Calculated properties

With HSE06, we obtain for Mg2Zn4Se4STe [P1, triclinic] an average volume per atom of 24.6 A^3/atom.
With SevenNet-l3i5 (machine-learned potential), we obtain for Heusler HfPd2Sn [Fm-3m] (-1.6% biaxial strain in the (001) plane) an average volume per atom of 18.1 A^3/atom.
Calculations on Zr2TiAg [P4/mmm, tetragonal] with PBEsol yield an average volume per atom of 19.4 A^3/atom.
Calculations on RuAl5 [P-3m1, trigonal] with HSE06 yield an average volume per atom of 15.5 A^3/atom.
Calculations on B3N2P [I-4m2, tetragonal] with GFN1-xTB (tight binding) yield an average volume per atom of 7.8 A^3/atom.
With HSE06, we obtain for Au3VSe4 [P-43m, cubic] an average volume per atom of 27.8 A^3/atom.
With r2SCAN, we obtain for Ti5Cr [P-1, triclinic] an average volume per atom of 16.1 A^3/atom.
As measured, HgF2 (Fm-3m) has a volume of 14.17 Å³/atom (diffraction). Calculations on HgF2 (mercury(II) fluoride) [Fm-3m, cubic] with rev-vdW-DF2 yield an average volume per atom of 14.6 A^3/atom.
Calculations on LiZrIn6 [P4/mmm, tetragonal] with LDA yield an average volume per atom of 21.1 A^3/atom.
With LDA, we obtain for Cr2MoSi [Ama2, orthorhombic] an average volume per atom of 12.1 A^3/atom.
With LAK, we obtain for Ta4InC2P [P-6m2, hexagonal] an average volume per atom of 15.0 A^3/atom.
Calculations on In2SiGeS6 [Cm] with LDA yield an average volume per atom of 21.2 A^3/atom.